First-principles data

| formula | space group | case | functional | remark | result | experiment |
|---|---|---|---|---|---|---|
| intermetallic CrAl3 | I4/mmm | - | r2SCAN+rVV10 | not the ground state | density of states within about 0.2 eV of the Fermi level 0.422 states/eV per atom; mean Fermi velocity 4.860 10⁵ m/s; spin polarisation near the Fermi level -22.01 %; largest spin moment on one atom 2.439 μB | - |
| 27R-SiC | - | uniaxial [0001] strain of +1% | DD-r2SCANH | - | calculated band gap 3.2 eV | unstrained SiC (6H, P63mc): band gap = 3.02 eV |
| Cd2HgZn3Se6 (cadmium mercury zinc selenide) | P3m1 | - | DFT-PBEsol | doubtful: the gap is so narrow that the bands may be inverted | mean electron effective mass 0.04 electron masses | - |
| ScIn2Ga2N5 (scandium indium gallium nitride) | Imm2 | - | PET-MAD-S 1.6+D3(BJ) (machine-learned potential) | - | formation energy -0.7 eV per atom | - |
| intermetallic TiPtZn | P-3m1 | - | DFT-PBEsol | - | bulk modulus 168 GPa | - |
| intermetallic LaAuCu2 | R3m | - | BLYP | - | density of states within about 0.2 eV of the Fermi level 0.640 states/eV per atom; mean Fermi velocity 4.309 10⁵ m/s | - |
| Ca3AlO (calcium aluminum oxide) | Pm-3m | uniaxial [110] strain of +1%, laterally clamped | AM05 | - | density of states within about 0.2 eV of the Fermi level 0.700 states/eV per atom; energy relative to the unstrained cell 0.639 meV/atom; uniaxial stress, positive in tension 1.048 GPa | - |
| Zn2InAl2 | I4/mmm | - | PET-MAD-S 1.6 (machine-learned potential) | without LO-TO splitting | highest zone-center phonon frequency 310 cm⁻¹ | - |
| GaPOTeSe2 | P1 | - | DFT-PBEsol | - | hole mass (harmonic mean over directions) 0.853 m_e; shear modulus (Hill average) 14.49 GPa; Young's modulus (Hill average) 35.42 GPa; Poisson's ratio (Hill average) 0.222; longitudinal speed of sound in a polycrystal 3.001 km/s | - |
| intermetallic TiRhAl4 | Cmmm | - | SevenNet-l3i5 (machine-learned potential) | - | lowest optical phonon at the zone centre (negative if imaginary) 82.61 cm⁻¹ | - |
| CaMgAsCl | R-3m | - | rVV10 | - | hole mass (harmonic mean over directions) 0.479 m_e; shear modulus (Hill average) 21.09 GPa; Young's modulus (Hill average) 52.97 GPa; elastic constant C11 81.70 GPa; elastic constant C12 32.59 GPa | - |
| AlInPSb | Cm | - | OFR2 | - | volume 27 Å³ per atom | - |
| TiAlO3 (titanium aluminum oxide) | R-3 | under biaxial strain of +1% in the (0001) plane | PBEsol+SOC | - | calculated band gap 0.0 eV | - |
| Lu2B2O4SeS | Cm | - | DFT (LDA) | doubtful: it includes the strain energy of another functional's geometry | formation energy -2.7 eV per atom | - |
| MgRh3B (magnesium rhodium boride) | Pm-3m | - | MACE-MPA-0 (machine-learned potential) | - | formation energy -0.4 eV per atom | - |
| intermetallic Ti3Ir2NiAl3 | P-62m | - | MACE-MPA-0 (machine-learned potential) | - | lowest optical phonon at the zone centre (negative if imaginary) 67.61 cm⁻¹ | - |
| intermetallic Au7Cu | Fm-3m | - | EAM (force field) | - | bulk modulus 165 GPa | - |
| Ti3TaSn2 | P-3m1 | - | DFT-r2SCAN | - | resistivity from phonons at 300 K (in the basal plane) 96.85 μΩ cm; resistivity from phonons at 300 K (along c) 51.50 μΩ cm; electron-phonon coupling constant λ 0.421; electrons' mean free path at 300 K 3.055 nm | - |
| B19 MoPt | - | +2.4% shear deformation between [010] and [001] | HISS | - | lowest optical phonon at the zone centre (negative if imaginary) 103.3 cm⁻¹ | - |
| intermetallic Pd3Cd | R-3m | - | PET-MAD-S 1.6 (machine-learned potential) | - | volume 16 Å³ per atom | - |
| Si5GeP8 | Cc | - | DFT-PBEsol | - | highest zone-centre vibration of the computed cell 518.9 cm⁻¹; energy of mixing from Si3P4 and Ge3P4 in the P31c structure 2.016 meV/atom | - |
| ZrTi2PdO (zirconium titanium palladium oxide) | I4/mcm | - | DFT-PBEsol | - | density of states within about 0.2 eV of the Fermi level 0.837 states/eV per atom; shear modulus (Hill average) 60.68 GPa; Young's modulus (Hill average) 163.8 GPa; elastic constant C11 277.2 GPa; elastic constant C12 149.8 GPa; elastic constant C13 124.3 GPa | - |
| intermetallic CaHf2Ir2 | Fmmm | - | HSE12s | - | calculated band gap 0.0 eV | - |
| Fe2Pd4CuPt | Cmmm | at 4 GPa | DFT-PBEsol | - | density of states within about 0.2 eV of the Fermi level 0.682 states/eV per atom; spin polarisation near the Fermi level -35.00 %; largest spin moment on one atom 3.213 μB | - |
| LaRu2Si2N | I4/mmm | - | DFT-HSE06 | without LO-TO splitting | highest zone-center phonon frequency 982 cm⁻¹ | - |
| Sc2AlSiGe | Imm2 | - | DFT-HSE06 | without LO-TO splitting | highest zone-center phonon frequency 389 cm⁻¹ | - |
| CdN6 | C2 | -1.2% uniaxial strain along [100] | r2SCAN+SOC | - | calculated smallest direct gap 2.753 eV | - |
| Cu2GaAlTe4 | I-4 | - | DFT-HSE06 | - | calculated band gap 1.5 eV | Cu2GaAlTe4 (alloy, I-42d): band gap = 1.45 eV (nanostructure) |
| intermetallic Ti3Ir2CoAl3 | P-62m | - | DFT-PBEsol | - | density of states within about 0.2 eV of the Fermi level 0.520 states/eV per atom; spin polarisation near the Fermi level 19.63 %; largest spin moment on one atom 0.321 μB | - |
| Na2TiTeO6 | R3 | -2.4% biaxial strain in (0001), no Poisson relaxation | DFT-PBEsol | - | energy relative to the unstrained cell 13.99 meV/atom; mean in-plane stress, positive in tension -7.803 GPa | - |
| In3P2Sb | Cm | - | DFT-PBEsol | without LO-TO splitting | highest zone-center phonon frequency 311 cm⁻¹ | In3P2Sb (alloy, F-43m): highest zone-centre phonon = 295 cm⁻¹ (film, room-temperature Raman scattering) |
| Zr2P2O | C2/m | under biaxial strain of -2% in the (100) plane | DFT-PBEsol | - | volume 18 Å³ per atom | - |